trirutile MgSb2O6: theory against experiment

Formation energy
- calculated, r²SCAN+U+rVV10: -2.059 eV/atom
- calculated, DFT (r2SCAN): -1.954 eV/atom
- calculated, r²SCANh: -1.957 eV/atom
- calculated, r²SCAN+rVV10: -2.024 eV/atom
- calculated, SevenNet-l3i5 (machine-learned potential): -1.758 eV/atom
- calculated, the RPA on formation and cohesion (on r²SCAN's orbitals): -1.98 eV/atom
- calculated, DFT (PBE): -1.769 eV/atom
- calculated, r²SCAN+D3(BJ): -2.005 eV/atom
- calculated, MACE-MPA-0 (machine-learned potential): -1.932 eV/atom
- calculated, hybrid DFT (HSE06): -1.785 eV/atom
- calculated, DFT (PBEsol): -1.884 eV/atom
- expt.: -1733 kJ/mol, or -1.996 eV per atom (formation enthalpy, at 298 K, from the Gibbs energy and entropy)

Lattice constant c
- calculated, DFT (r2SCAN): 9.261 Å
- calculated, DFT (PBE): 9.38 Å
- calculated, DFT (PBEsol): 9.315 Å
- expt.: 9.21 Å (bystromite, natural mineral)
- expt.: 9.238 Å (bystromite (tetragonal), 300 K, powder XRD full-profile refinement)

Volume
- calculated, PET-OMat-S (machine-learned potential): 11.67 Å³/atom
- calculated, r²SCANh: 11.09 Å³/atom
- calculated, DFT (r2SCAN): 11.21 Å³/atom
- calculated, r²SCAN+rVV10: 11.13 Å³/atom
- calculated, r²SCAN+D3(BJ): 11.11 Å³/atom
- calculated, r²SCAN+U+rVV10: 11.13 Å³/atom
- calculated, SevenNet-l3i5 (machine-learned potential): 11.65 Å³/atom
- calculated, MACE-MPA-0 (machine-learned potential): 11.54 Å³/atom
- calculated, DFT (PBE): 11.68 Å³/atom
- calculated, DFT (PBEsol): 11.33 Å³/atom
- calculated, PET-OMat-S+D3(BJ) (machine-learned potential): 11.43 Å³/atom
- calculated, hybrid DFT (HSE06): 11.16 Å³/atom
- expt.: 10.97 Å³/atom (diffraction)